Computed values

Crystal	Symmetry	System	Functional	Remark	Result	observed
ordered ZnS₀.₇₅Te₀.₂₅	Cm, no. 8	external pressure of 4 GPa	PET-OMat-S+D3(BJ) (machine-learned potential)	-	volume 20 Å³ per atom	-
tantalum diboride	P6₃/mmc, no. 194	-	PW91	doubtful: it includes the strain energy of another functional's geometry	formation energy -0.7 eV per atom	TaB2 (P6/mmm): formation enthalpy -209.3 kJ/mol (298 K)
In-Al compound InAl₂	I4/mmm, no. 139	-	PBEsol	doubtful	mean Fermi velocity 11.46 10⁵ m/s	-
ordered Sn₀.₁Si₀.₄Ge₀.₅	R3m, no. 160	(0001) biaxial strain, ε = -1%	PBE	-	lattice constant a 4.000 Å; lattice constant c 49.86 Å; density 4.284 g/cm³; mean distance to the nearest neighbour 2.437 Å; shortest distance from Sn to its first shell of neighbours 2.562 Å; longest distance from Sn to its first shell of neighbours 2.671 Å	-
ordered Zr₀.₅Hf₀.₅O₂	P4/mmm, no. 123	in the ZrTiO₄ lattice	r²SCAN	-	hole mass (harmonic mean over directions) 0.692 m_e	-
ordered GeTe₀.₂₅Se₀.₇₅	R3m, no. 160	uniaxial strain ε = +3.6% along [0001]	PET-MAD-S 1.6 (machine-learned potential)	doubtful: it relaxed to a cell whose proportions differ from the given one's by over 8%	energy relative to the unstrained cell 0.947 meV/atom; uniaxial stress, positive in tension 0.275 GPa	-
ordered Sn₀.₅Si₀.₅C	P3m1, no. 156	uniaxial strain ε = -3% along [0001]	r²SCAN	-	mean electron effective mass 0.39 electron masses	-
B20 RuGe	-	-	PBE	doubtful: the gap is so narrow that the bands may be crossed or inverted	calculated band gap 0.1 eV	band gap 0.15 eV (B20 cubic, ceramic, electrical resistivity)